tetragonal silver manganese tin sulfide Ag₂MnSnS₄ (I4̄, No. 82) / r2SCAN meta-GGA / lowest optical phonon frequency at Γ 31 cm^-1
rhombohedral Ca₄Al₂Si₂O₁₁ (R3̄c, No. 167) / r²SCAN+rVV10 / cell volume per atom 10.7 Å^3/atom
orthorhombic scandium digermanide (ScGe₂) (Cmcm, No. 63) / r2SCAN meta-GGA / ρ 5.72 g/cm3 / formation energy with respect to competing phases 21 meV per atom / E_coh 4.50 eV/atom / density of states at the Fermi energy 0.37 per eV per atom
TlCrP2O7 (P21/c) / r²SCAN+U / magnetization M 0.00 Bohr magnetons per atom
orthorhombic Y₂GeP (Cmcm, No. 63), (101) face / r2SCAN meta-GGA / WF 3.54 eV
gamma-magnesium orthogermanate / r2SCAN meta-GGA / shear modulus of elasticity 109 GPa / Young's modulus E 271 GPa; vs experimental value: shear modulus = 110 GPa (spinel, single crystal, 298 K)
tetragonal Si₂BP (P4̄m2, No. 115), (101) face / r2SCAN meta-GGA / surface formation energy 1.61 J/m2
Ta4W (I4/m), (310) surface / GGA-PBEsol / surface formation energy 2.82 J/m2
trigonal ordered Mg₀.₈Cd₀.₂Te (P3m1, No. 156) / DD-RSH-CAM with spin-orbit coupling / theoretical energy by which the lowest direct gap exceeds the band gap with the DD-RSH-CAM functional 0.00 eV
Mn3Al4 (Immm) / r2SCAN meta-GGA / formation energy from the elements -0.18 eV/atom
cubic ordered In₀.₇₅Ga₀.₂₅Sb (P4̄3m, No. 215) / r²SCAN+rVV10, harmonic / r2SCAN frequency of the lowest optical mode at Γ (negative values denote imaginary frequencies) 39 cm^-1 / highest Γ-point phonon frequency without LO-TO splitting (r2SCAN) 198 cm^-1 / min. cell-doubling phonon freq. (r2SCAN, imaginary as negative) 33 cm^-1 / r²SCAN minimum phonon frequency (negative if imaginary, otherwise set to 0) 0 cm^-1 / max. phonon freq. (r2SCAN) 205 cm^-1 / mode-averaged phonon frequency ω_avg from the r2SCAN meta-GGA 124 cm^-1
orthorhombic La₃P₂S (Immm, No. 71) / r²SCAN+rVV10 / theoretical bandgap energy 0.00 eV
elpasolite cesium sodium indium chloride / DD-r²SCANH with spin-orbit coupling / theoretical bandgap energy 6.49 eV; vs experimental value: optical gap = 4.9 eV (powder, UV-vis absorption)
La5Sb4S (I4/m) / r²SCAN+rVV10 / shear modulus of elasticity 35 GPa / Young's modulus E 89 GPa
Cd2TeSe (R3m), (11-20) surface / r²SCAN+rVV10 / VBM depth below vacuum 5.65 eV
cubic Sc₄As₃S (Pm3̄m, No. 221) / r2SCAN meta-GGA / line resistivity at 8 nm linewidth and 300 K (square cross-section, r2SCAN with any spin-orbit coupling correction) 37.6 μΩ-cm / τ_Drude (300 K, r2SCAN, SOC-corrected where applicable) 18.7 fs / r2SCAN Ziman electron-phonon resistivity at 77 K, SOC-corrected where applicable 1.95 μΩ-cm / plasma frequency ωp (r²SCAN, with any spin-orbit correction) 3.69 eV / phonon-limited temperature coefficient of resistivity α (300 K) 0.388 % per K / resistivity anisotropy ρ_max/ρ_min (r2SCAN, with any spin-orbit correction) 1.00
monoclinic thallium titanium oxide Tl₂Ti₂O₅ (C2/m, No. 12) / HSE06 hybrid DFT / theoretical bandgap energy 3.36 eV
HgAl2S4 (I-4), (102) surface / r2SCAN meta-GGA / surface formation energy 0.62 J/m2
monoclinic scandium germanide Sc₅Ge₂ (C2/c, No. 15), (111̄) face / r2SCAN meta-GGA / surface formation energy 1.33 J/m2
tetragonal manganese cobalt germanide Mn₃Co₄Ge (I4/mmm, No. 139) / r2SCAN meta-GGA / shear modulus of elasticity 78 GPa / Young's modulus E 196 GPa
trigonal silver platinum selenide AgPt₂Se₃ (P3̄m1, No. 164) / r²SCAN+rVV10 / ρ 10.00 g/cm3 / formation energy with respect to competing phases -13 meV per atom / E_coh 4.28 eV/atom
Cu2CdSnTe2S2 (Fmm2) / HSE06 hybrid DFT / theoretical bandgap energy 0.56 eV
rhombohedral yttrium scandium oxide Y₃ScO₆ (R3̄, No. 148) / r2SCAN meta-GGA / ρ 4.80 g/cm3 / formation energy with respect to competing phases -5 meV per atom / E_coh 7.22 eV/atom
triclinic iron silicide Fe₁₃Si₂ (P1̄, No. 2), (221) face / r2SCAN meta-GGA / surface formation energy 2.36 J/m2
hexagonal aluminium diboride (AlB₂) (P6/mmm, No. 191), wavelength: 215, thickness: 10 / r2SCAN meta-GGA / lowest principal plasma energy 8.44 eV / intermediate-to-maximum principal plasma frequency ratio 0.80 / width of the transparency window above the lowest plasmon 0.70 eV / R at 215 nm 45 % / localized surface plasmon resonance quality factor −ε1/ε2 at 215 nm 0.00 / L* value 81
orthorhombic yttrium platinum oxide Y₃PtO (Cmcm, No. 63) / r2SCAN meta-GGA / formation energy from the elements -1.83 eV/atom
orthorhombic HfGeTe₄ (Cmc2₁, No. 36) / derived from AMSET without the carriers' screening of phonons (r²SCAN's bands fitted to HSE06's, with spin-orbit coupling), and from the phonons' Boltzmann equation (r²SCAN+rVV10) / dimensionless figure of merit at 600 K, optimized over hole concentration, with the phonon thermal conductivity scaled from 300 K 0.314
hexagonal vanadium aluminum nitride V₂AlN (P6₃/mmc, No. 194), (202̄1) face / r2SCAN meta-GGA / surface formation energy 1.99 J/m2
Pd5Si (C2/m) / r2SCAN meta-GGA / magnetization M 0.00 Bohr magnetons per atom
orthorhombic barium iridium boride Ba₂Ir₅B₄ (Fmmm, No. 69), (010) face / r2SCAN meta-GGA / surface formation energy 1.07 J/m2
neodymium aluminum oxide perovskite (R3̄c, No. 167) / HSE06 hybrid DFT (remark: 4f levels left out) / theoretical bandgap energy 5.73 eV
orthorhombic scandium titanium oxide Sc₂TiO₅ (Cmcm, No. 63) / r2SCAN meta-GGA / bulk modulus K 176 GPa